Simulation summary

1. PtS (R3m): r²SCAN formation energy per atom -0.16 eV/atom [experimental value: PtS (cooperite, P42/mmc): formation enthalpy -81.6 kJ/mol]
2. Mn3PdPt2Ni6 (C2/m): r²SCAN formation energy per atom -0.32 eV/atom
3. NbTa<sub>3</sub>CN<sub>3</sub> (P3m1): r²SCAN formation energy per atom -1.09 eV/atom
4. La2O2Te (P-3m1): TM formation energy per atom -3.01 eV/atom
5. NaAlZrO<sub>4</sub> (I-4): r2SCAN+rVV10 (remark: doubtful: it includes the strain energy of another functional's geometry) formation energy per atom -3.09 eV/atom
6. Rb<sub>2</sub>PdF<sub>3</sub>Cl (Amm2): GGA-PBEsol formation energy per atom -1.98 eV/atom
7. TiCu<sub>2</sub>Ga (F-43m): r2SCAN+SOC formation energy per atom -0.21 eV/atom
8. NbB2 (R-3m): r2SCAN+rVV10 formation energy per atom -0.29 eV/atom [experimental value: NbB2 (P6/mmm): formation enthalpy -0.854 eV/atom (298 K, oxygen bomb calorimetry)]
9. Ga<sub>3</sub>AlN<sub>2</sub>As<sub>2</sub> (Cm): r²SCAN formation energy per atom -0.37 eV/atom
10. Mg3Zn2S5 (R3m): PET-OMat-S (machine-learned potential) formation energy per atom -1.17 eV/atom
11. CaAgP (P63/mmc): PET-OMAD-S (machine-learned potential) formation energy per atom -0.78 eV/atom
12. BeZnGe<sub>2</sub>As<sub>4</sub> (I-4): PBEsol+D3(BJ) formation energy per atom -0.09 eV/atom
13. Li2InAlSe4 (I-4): vdW-DF2 formation energy per atom -1.15 eV/atom
14. Ti<sub>2</sub>Pt<sub>2</sub>GeC (R3m): r²SCAN formation energy per atom -0.24 eV/atom
15. Al<sub>2</sub>ZrN<sub>2</sub> (R-3m): r2SCAN+rVV10 (remark: doubtful: it includes the strain energy of another functional's geometry) formation energy per atom -1.22 eV/atom
16. Sr<sub>2</sub>LaSi<sub>6</sub> (P6/mmm): r²SCAN formation energy per atom -0.46 eV/atom
17. Sr<sub>2</sub>BN<sub>2</sub>H (R-3m): r²SCAN formation energy per atom -1.10 eV/atom
18. Nb<sub>8</sub>Te<sub>3</sub>S (I4mm): rVV10 formation energy per atom -0.35 eV/atom
19. ZnSnO<sub>3</sub> (Pnma): GGA-PBEsol formation energy per atom -1.56 eV/atom
20. SrTiO3 (P21/m): MACE-MPA-0 (machine-learned potential) formation energy per atom -3.27 eV/atom [experimental value: SrTiO3 (Pm-3m): formation enthalpy -1671 kJ/mol (298 K, Kubaschewski's thermochemical tables)]
21. Ba<sub>3</sub>OTe<sub>2</sub> (P-3m1): GGA-PBEsol formation energy per atom -1.90 eV/atom
22. SrCaZn (P4/nmm): MS1 (remark: doubtful: it includes the strain energy of another functional's geometry) formation energy per atom -0.07 eV/atom
23. Ba<sub>2</sub>AuAs (Fm-3m): PBEsol+D3(BJ) formation energy per atom -0.95 eV/atom
24. SrZn<sub>2</sub>Ag<sub>3</sub> (P6/mmm): SCAN (remark: doubtful: it includes the strain energy of another functional's geometry) formation energy per atom -0.22 eV/atom